Calculated properties

[SevenNet-l3i5 (machine-learned potential)] Co4 Ni3 Pd3 (P3m1): formation energy per atom = 0.07 eV atom⁻¹
[MACE-MPA-0 (machine-learned potential)] Cd3 Se1 Sn1 Te3 (R3m): formation energy per atom = -0.35 eV atom⁻¹
[DFT-PBEsol] Co5 Cu3 (Pmm2): average DOS within approximately ±0.2 eV of the Fermi level = 0.999 states/eV per atom, spin polarization ratio near the Fermi energy = -65.90 %, highest spin magnetic moment among all atomic sites = 1.610 μB
[DFT-r2SCAN] Co1 Ru1 Sc4 (P4/mmm), (001) in-plane biaxial strain of +1.5%: average DOS within approximately ±0.2 eV of the Fermi level = 0.367 states/eV per atom, spin polarization ratio near the Fermi energy = 67.77 %, highest spin magnetic moment among all atomic sites = 1.362 μB
[DFT-r2SCAN] Fe1 Mn1 Ni1 Pt1 (Pmmm), (001) in-plane biaxial strain of +1.5%: net magnetization = 0.00 μ_B/atom
[DFT-PBEsol] ordered TiW₀.₅Mo₀.₅C₂ (C2/m): calculated energy band gap = 0.00 eV
[PET-OMat-S (machine-learned potential)] Co2 Fe7 (P3̄m1): modulus of rigidity (Hill average) = 89.34 GPa, aggregate Young's modulus Y (VRH) = 228.4 GPa, C11 = 305.5 GPa, C12 = 113.4 GPa, C13 = 97.00 GPa, C33 = 320.1 GPa
[HISS] N2 Na2 Ti1 (P3̄m1): calculated energy band gap = 0.00 eV
[rev-vdW-DF2] As2 Ge2 Te5 (P3̄m1), ε_[0001] = +0.5%, uniaxial: strain energy E_s = 0.072 meV atom⁻¹, applied uniaxial stress (σ > 0 for tension) = 0.179 GPa
[r2SCAN+rVV10] B6 Ca1 O12 Pb2 (R3̄), (0001) in-plane biaxial strain of -2.25%: strain along the (0001) plane normal = 1.823 %
[DFT (LDA)] Hg3ZnS4 (Amm2): calculated energy band gap = 0.00 eV
[TM] Cr1 Hg1 O2 (R3̄m): average DOS within approximately ±0.2 eV of the Fermi level = 0.415 states/eV per atom, average Fermi velocity = 3.406 10⁵ m/s, spin polarization ratio near the Fermi energy = 79.18 %, highest spin magnetic moment among all atomic sites = 2.440 μB
[DFT-PBEsol] ordered Mg₀.₄Cd₀.₆Se₀.₂S₀.₂Te₀.₆ (C222₁): formation energy per atom = -0.63 eV atom⁻¹
[MACE-MPA-0 (machine-learned potential)] MnFe2Pd2Ni7 (Pmm2), +3% biaxial strain in the (001) plane: cell volume per atom = 12.4 Å³/atom
[DFT-PBEsol] orthorhombic KCNS: cell volume per atom = 20.5 Å³/atom; vs measured: volume 20.93 Å³/atom (diffraction)
[DFT (LDA)] ordered Mg₀.₂Cd₀.₈S₀.₆Te₀.₄ (R3m), ε_[0001] = -1.5%, uniaxial: calculated energy band gap = 0.20 eV
[PET-OMat-S+D3(BJ) (machine-learned potential)] digallium pentatelluride (Ga₂Te₅) (I4/m): cell volume per atom = 30.3 Å³/atom
[r2SCAN+D3(BJ)] Pd3 S5 Se1 (R3), biaxially strained by +2% in the (0001) plane, cell otherwise fixed: average DOS within approximately ±0.2 eV of the Fermi level = 0.305 states/eV per atom, strain energy E_s = 9.989 meV atom⁻¹, average in-plane stress (σ_xx + σ_yy)/2 (tensile > 0) = 4.433 GPa
[DFT-PBEsol] Cr1 Cu1 Pt6 (Fm3̄m): bulk modulus = 262 GPa
[PBEsol+DMFT] FeRhNi4 (Amm2): largest long-lived d-shell local moment in the paramagnetic state = 2.572 μB, largest instantaneous d-shell magnetic moment = 2.797 μB
[DFT-PBEsol] In2HfBr2I4 (C2/m): formation energy per atom = -0.99 eV atom⁻¹
[PET-OMAD-S (machine-learned potential)] Pd2Si (P63/mmc) (remark: without LO-TO splitting): highest phonon wavenumber at q = 0 (without LO–TO splitting) = 336 1/cm
[rVV10] Pt2 S3 Se3 Ti1 (P3m1), keeping the HfPt₂S₃Se₃ lattice: modulus of rigidity (Hill average) = 25.19 GPa, aggregate Young's modulus Y (VRH) = 61.47 GPa, C11 = 132.7 GPa, C12 = 34.37 GPa, C13 = 18.26 GPa, C33 = 25.81 GPa
[SevenNet-l3i5 (machine-learned potential)] NbAs (I41md), on the lattice of NbP: modulus of rigidity (Hill average) = 81.60 GPa, aggregate Young's modulus Y (VRH) = 223.4 GPa, C11 = 389.8 GPa, C12 = 278.8 GPa, C13 = 242.7 GPa, C33 = 301.9 GPa
[MACE-MPA-0+D3(BJ) (machine-learned potential)] O6 Pd2 Ti1 (P3̄1m): modulus of rigidity (Hill average) = 85.71 GPa, aggregate Young's modulus Y (VRH) = 224.7 GPa, C11 = 330.4 GPa, C12 = 161.0 GPa, C13 = 155.8 GPa, C33 = 220.8 GPa
[DFT-HSE06] In2Al2NAs3 (P3m1): average DOS within approximately ±0.2 eV of the Fermi level = 0.048 states/eV per atom
[PET-OMat-S (machine-learned potential)] 1T-PdSe2 (P-3m1): cell volume per atom = 20.7 Å³/atom; vs measured: PdSe2 (Pbca): volume 21.20 Å³/atom (diffraction)
[MACE-MPA-0 (machine-learned potential)] Pu (P63/m): cell volume per atom = 21.2 Å³/atom; vs measured: Pu (P21/m): volume 20.03 Å³/atom (diffraction)
[DFT-PBEsol] dimagnesium titanate (Mg₂TiO₄) (Imma), external pressure of 12 GPa: cell volume per atom = 10.0 Å³/atom
[mBEEF] W6TeS3 (Amm2) (remark: doubtful: it includes the strain energy of another functional's geometry): formation energy per atom = 0.16 eV atom⁻¹
[PET-OMat-S (machine-learned potential)] Ba5 S6 Sn1 (C2/m), (100) in-plane biaxial strain of -1.5%: strain energy E_s = 3.166 meV atom⁻¹, average in-plane stress (σ_xx + σ_yy)/2 (tensile > 0) = -1.071 GPa
[DFT-PBEsol] Ga2 Rh2 Sn1 (P3̄m1): average DOS within approximately ±0.2 eV of the Fermi level = 0.542 states/eV per atom, modulus of rigidity (Hill average) = 38.58 GPa, aggregate Young's modulus Y (VRH) = 105.8 GPa, C11 = 194.5 GPa, C12 = 86.66 GPa, C13 = 106.0 GPa